HSEsol run on CdAlSiN3 (space group No. 4), +1.5% equibiaxial strain in (100) finished: calculated smallest direct gap = 4.078 eV, energy relative to the unstrained cell = 6.178 meV/atom, mean in-plane stress, positive in tension = 5.899 GPa
HSE06 run on scheelite lanthanum orthoniobate, +3% [001] uniaxial strain, lateral dimensions fixed finished: calculated smallest direct gap = 5.854 eV; vs observed: LaNbO4 (C2/c): optical gap 4.35 eV (from a fit that allows for excitons, at an unstated temperature, by diffuse reflectance, on a powder)